MACE-MPA-0 (machine-learned potential) predicts that Ba3Sc4O9 (R-3) has a volume of 14.9 Å³ per atom. DFT-PBEsol predicts that Au2MgSiSeTe3 (P1) has a density of 6.748 g/cm³, a mean distance to the nearest neighbour of 2.517 Å, a lattice constant a of 6.721 Å, a lattice constant b of 7.117 Å, a lattice constant c of 9.443 Å and a mean distance from the Mg site to its first shell of neighbours of 2.788 Å. DFT (LDA) gives TiSiC2 (P63mc) (on the lattice of HfSiC2) (remark: doubtful) a hole mass (harmonic mean over directions) of 1.696 m_e. PET-OMat-S (machine-learned potential) predicts that TaRu5CoAl5 (I-4m2) has an elastic constant C44 of 109.1 GPa, a Poisson's ratio (Hill average) of 0.276, a longitudinal speed of sound in a polycrystal of 6.247 km/s, a transverse speed of sound in a polycrystal of 3.476 km/s and an elastic Debye temperature of 481.6 K. DFT (LDA) predicts that SrPbHf2O6 (Pmma) (Pmma order with 33% unlike pairs) has a computed band gap of 3.31 eV. DFT-HSE06 predicts that Mg2CdZnTe4 (C2) has a density of 4.654 g/cm³, a mean distance to the nearest neighbour of 2.740 Å, a lattice constant a of 9.068 Å, a lattice constant b of 25.57 Å, a lattice constant c of 6.406 Å and a β of the conventional cell of 134.9 °. DFT-r2SCAN gives iron telluride (I4/m) a volume of 22.4 Å³ per atom. Experiment gives FeTe (P63/mmc) a volume of 17.67 Å³/atom (diffraction). DFT-PBEsol gives CSi5 (R32) a shear modulus (Hill average) of 72.08 GPa, a Young's modulus (Hill average) of 177.7 GPa, an elastic constant C11 of 221.5 GPa, an elastic constant C12 of 69.41 GPa, an elastic constant C13 of 35.06 GPa and an elastic constant C33 of 274.7 GPa. DFT (LDA) gives spinel CuRh2Se4 a density of states within about 0.4 eV of the Fermi level of 0.427 states/eV per atom. DFT-HSE06 predicts that SrCd2Hg6 (Immm) has a formation energy of -0.19 eV per atom. DFT-PBEsol gives CaVCrB6 (Imm2) (+1.6% biaxial strain in the (001) plane, other dimensions held) a density of states within about 0.2 eV of the Fermi level of 0.399 states/eV per atom, an energy relative to the unstrained cell of 7.241 meV/atom and a mean in-plane stress, positive in tension of 7.512 GPa. OFR2 gives LiAu2 (Fd-3m) a volume of 18.8 Å³ per atom. DFT (LDA) gives CsSrCO3F (P-6m2) (biaxially strained by -3% in the (11-20) plane) a computed smallest direct gap of 4.289 eV. vdW-DF2 gives Ag3Ru4 (R-3m) a computed band gap of 0.00 eV. DFT-r2SCAN predicts that Co4AsP3Se4 (Cm) (on the lattice of Co4AsP3S4) has a density of states within about 0.4 eV of the Fermi level of 0.095 states/eV per atom. DFT-HSE06 gives PtPd3P (C2/m) (biaxially strained by +1% in the (001) plane) a computed band gap of 0.00 eV. DFT-PBEsol predicts that alpha-cristobalite silica (P4_12_12) has a static dielectric constant of 4.0. In experiments on it, the static permittivity is 3.81 (cristobalite, ceramic, microwave frequency). DFT-HSE06 predicts that Ba2TaTiO6 (P4/mmm) has a volume of 13.2 Å³ per atom. DFT (LDA) predicts that ScU3Cu8Si8 (I4mm) has a computed band gap of 0.00 eV. DFT-PBEsol predicts that Co2NiSn (P4/mmm) (lattice parameters set to Pd2NiSn values) (remark: without LO-TO splitting) has a highest zone-center phonon frequency of 182 cm⁻¹. DFT-HSE06 predicts that V7Ru (I4/mmm) (-4.5% axial strain in the [001] direction) has a density of states within about 0.2 eV of the Fermi level of 0.703 states/eV per atom, an energy relative to the unstrained cell of 13.12 meV/atom and a uniaxial stress, positive in tension of -8.918 GPa. PET-MAD-S 1.6 (machine-learned potential) predicts that Cd5S2SeTe2 (I4mm) (remark: without LO-TO splitting) has a highest zone-center phonon frequency of 267 cm⁻¹. SevenNet-l3i5 (machine-learned potential) gives ScPd6Sb (P4/mmm) (biaxially strained by +2.4% in the (100) plane) a volume of 16.9 Å³ per atom. TPSS gives Ge2H6O2S (Cmcm) (-1.5% axial strain in the [010] direction) (remark: doubtful) a hole mass (harmonic mean over directions) of 1.604 m_e. SevenNet-0 (machine-learned potential) predicts that ReNi4 (I4/m) (remark: without LO-TO splitting) has a highest zone-center phonon frequency of 237 cm⁻¹. PET-MAD-S 1.6 (machine-learned potential) gives In6GaAsP2Sb4 (Cm) a volume of 30.2 Å³ per atom. HSE06@PBE predicts that rubidium orthosilicate (P-1) (-2% axial strain in the [100] direction) has a computed smallest direct gap of 4.436 eV. OFR2 gives WPt2Ni2 (C2/m) (remark: doubtful: it includes the strain energy of another functional's geometry) a formation energy of -0.23 eV per atom. HSE06+D3(BJ) gives ordered BiSe1.75S0.25 (Cm) (-2.4% strain along the [010] axis, no transverse cell relaxation) a computed smallest direct gap of 1.321 eV. MACE-MPA-0 (machine-learned potential) predicts that Au3Zn (Immm) has a shear modulus (Hill average) of 18.48 GPa, a Young's modulus (Hill average) of 52.77 GPa, a Poisson's ratio (Hill average) of 0.428, a longitudinal speed of sound in a polycrystal of 3.054 km/s, a transverse speed of sound in a polycrystal of 1.083 km/s and an elastic Debye temperature of 141.7 K. SCAN0 predicts that SrPbMgH6 (P3m1) (strained +3.6% in shear between [0001] and [1-100]) has a computed smallest direct gap of 3.865 eV and a median energy of the optical transitions of 6.214 eV. DFT-r2SCAN gives La2NTeF (C2/m) (lattice parameters set to La2NSeF values) a computed band gap of 1.96 eV.